NaCoF3 (Pnma): calculated and measured properties

Volume. Calculations give 11.7 Å³/atom with r2SCAN+U, 11.9 Å³/atom with HSE06, 12.21 Å³/atom with PBE, 11.42 Å³/atom with r2SCAN+rVV10, 11.59 Å³/atom with r²SCAN and 12.2 Å³/atom with PBE+U. Experiment gives 11.83 Å³/atom (293 K, diffraction).

Néel temperature. Calculations give 77 K with r2SCAN+U and 82 K with r2SCAN+U fit to orders, Monte Carlo. Experiment gives 74 K (approximate, neutron diffraction).

Curie-Weiss temperature. Calculations give -119 K with r2SCAN+U fit to orders and -113 K with r2SCAN+U. Measurements give -207 K.